Task: estimate the r2SCAN result for RbLiSi2O5 (Pca21).
Answer: net magnetic moment 0.0 μB per atom

Q: What does r2SCAN+U+rVV10 give for perovskite YTiO3 (Pnma)?
A: The net magnetic moment is 0.2 μB per atom.
As measured, it has a saturation moment per atom of 0.168 μB (orthorhombic GdFeO3-type perovskite, single crystal, 5 K, SQUID magnetometry).

Task: estimate the r2SCAN+rVV10 result for Li₂EuBe₂Ge₂ (R-3m).
Answer: net magnetic moment 0.0 μB per atom

Task: estimate the HSEsol result for InAlP₂ (Pmc2₁).
Answer: net magnetic moment 0.0 μB per atom

Task: estimate the r2SCAN result for LiV₂S₄ (C2/m) (remark: the magnetic order is undecided).
Answer: net magnetic moment 0.4 μB per atom

Task: estimate the r2SCAN+rVV10 result for Gd₃CNF₂ (P-3m1).
Answer: net magnetic moment 3.0 μB per atom

Q: What does r2SCAN+U+rVV10 give for V3TeI7 (Cm)?
A: The net magnetic moment is 0.5 μB per atom.

Q: What does PBE give for Tm2Pt4CdIn (P4/mmm) (remark: 4f moments left out)?
A: The net magnetic moment is 0.0 μB per atom.

Q: What does r2SCAN give for YMnBe (P6₃/mmc)?
A: The net magnetic moment is 1.3 μB per atom.

Task: estimate the r2SCAN result for Zr6Pb2Se (P-62m).
Answer: net magnetic moment 0.0 μB per atom

Q: What does r2SCAN+U+rVV10 give for TlMnO(OH)₃ (C2)?
A: The net magnetic moment is 0.0 μB per atom.

Q: What does r2SCAN give for LaLuSe2 (R-3m)?
A: The net magnetic moment is 0.0 μB per atom.

Task: estimate the r2SCAN result for La₂MgAg (Fm-3m).
Answer: net magnetic moment 0.1 μB per atom

Q: What does r2SCAN give for Lu₂NiGa₃ (Cm)?
A: The net magnetic moment is 0.0 μB per atom.

Task: estimate the PBEsol result for Cs₃OCl (I4/mcm).
Answer: net magnetic moment 0.0 μB per atom

Q: What does r2SCAN give for Fe2SiSe4 (I-42m)?
A: The net magnetic moment is 0.0 μB per atom.